DFT results

At the r²SCAN level, AuMg2LiF8 (P1, no. 1) shows a net spin moment of 0.00 μ_B/atom. At the r²SCAN level, V2NiH6 (Immm) shows a net spin moment of 0.00 μ_B/atom. According to r²SCAN, BaAgF6 (C2/m, no. 12) has a volume per atom of 14.9 Å³ per atom. According to r²SCAN, FeLiSe2 (P3m1, no. 156) has a ρ_calc of 3.95 g/cm^3 and an atomization energy per atom of 3.50 eV/atom. According to r2SCAN+U, Fe3Li2SbO8 (Cc, no. 9) has a ρ_calc of 4.83 g/cm^3 and an E_hull (compound itself excluded from the hull) of 48 meV atom⁻¹. According to r2SCAN+rVV10, Cs2O (Pnnm) has a volume per atom of 31.2 Å³ per atom. Measurements on Cs2O (R-3m) find a volume of 33.10 Å³/atom (diffraction). At the r²SCAN level, Bi2Si2O7 (P-1, no. 2) (spin polarisation off) shows a volume per atom of 13.6 Å³ per atom. At the r2SCAN+rVV10 level, Mg2SCl2 (P-3m1, no. 164) (orbitals: Cl Mg S) shows a computed smallest direct bandgap minus fundamental bandgap of an isolated layer of 0.47 eV, a monolayer ionization potential of 7.09 eV, a vacuum level difference across the freestanding monolayer of 0.00 eV, a computed band gap shift of the free-standing single layer relative to the bulk of 0.11 eV and a 2D magnetization M2D of a freestanding layer of 0 μB per nm². At the r2SCAN+rVV10 level, In2ZnSe4 (I-4, no. 82) shows a ρ_calc of 5.41 g/cm^3, an E_hull (compound itself excluded from the hull) of -19 meV atom⁻¹ and an atomization energy per atom of 3.28 eV/atom. In the lab, it shows a density of 5.44 g/cm³ (defect chalcopyrite). According to r²SCAN, Li3Al2H12B (Cmc2_1, no. 36) has a net spin moment of 0.00 μ_B/atom. According to r2SCAN+rVV10, Cu2Bi2YO4Se2 (I4/mmm, no. 139) has a ρ_calc of 7.80 g/cm^3, an E_hull (compound itself excluded from the hull) of -64 meV atom⁻¹, an atomization energy per atom of 4.72 eV/atom and a total DOS at the Fermi energy of 0.20 per eV per atom. At the GGA-PBE level, AuCaAs (P6_3/mmc, no. 194) shows a net spin moment of 0.00 μ_B/atom.